Simulation summary

| compound | space group | case | method | remark | result | measured |
|---|---|---|---|---|---|---|
| cubic SrCl2 | - | - | PET-MAD-S 1.6 (machine-learned potential) | - | bulk modulus 39 GPa | bulk modulus 33.5 GPa (fluorite, 300 K, adiabatic, from single-crystal constants, pulse ultrasonic elastic constants) |
| Sr2Ca2As2O | I4/mmm | m/n superlattice, m = 1, n = 1 | DFT (r2SCAN) | - | calculated band gap 1.62 eV | - |
| FeCoNi | Pmm2 | 1 + 1 superlattice | EAM (force field) | - | shear modulus (Hill average) 52.22 GPa; Young's modulus (Hill average) 140.8 GPa; Poisson's ratio (Hill average) 0.348; longitudinal speed of sound in a polycrystal 5.106 km/s; transverse speed of sound in a polycrystal 2.467 km/s; elastic Debye temperature 369.1 K | FeCoNi (alloy, Fm-3m): shear modulus 65 GPa (isotropic average from single-crystal sound velocities); FeCoNi (Fm-3m): Poisson's ratio 0.35 (polycrystal); FeCoNi (fcc, Fm-3m): Young's modulus 162.3 GPa (tensile test) |
| ordered CdSe0.5Te0.5 | P-4m2 | - | DFT-PBEsol | - | volume 30.8 Å³/atom | - |
| rock-salt PbS | - | - | MACE-MPA-0 (machine-learned potential) | - | volume 27.3 Å³/atom | volume 26.06 Å³/atom (250 K, diffraction) |
| CoNiSi2 | Pmm2 | - | DFT-PBE | doubtful: it includes the strain energy of another functional's geometry | energy of formation -0.44 eV/atom | - |
| Li2TaNbN2Cl2 | P-6m2 | m/n superlattice, m = 3, n = 3 | DFT-PBEsol | - | density 6.067 g/cm³; mean distance to the nearest neighbour 2.228 Å; lattice constant a 3.050 Å; lattice constant c 39.41 Å; mean distance from Nb to its 6 nearest neighbours 2.418 Å; mean distance from Ta to its 6 nearest neighbours 2.295 Å | - |
| WSSe | - | ultrathin sheet, bilayer, one layer rotated by 180°, S at the hollow site | PBE+D3(BJ) | doubtful | electron affinity 3.27 eV | - |
| VWGe2Si2 | Cmmm | - | DFT-PBEsol | - | density of states within about 0.4 eV of the Fermi level 0.344 states/eV per atom | - |
| TaNbN2 | Imm2 | 1 + 1 superlattice | DFT (LDA) | - | hole mass (harmonic mean over directions) 0.166 m_e | - |
| WS2 | - | ultrathin sheet | PBE+D3(BJ) | - | electron affinity 3.73 eV | - |
| Pb4MnFeSe4Te2 | P3m1 | 2 + 2 superlattice | PET-OMat-S (machine-learned potential) | - | volume 27.5 Å³/atom | - |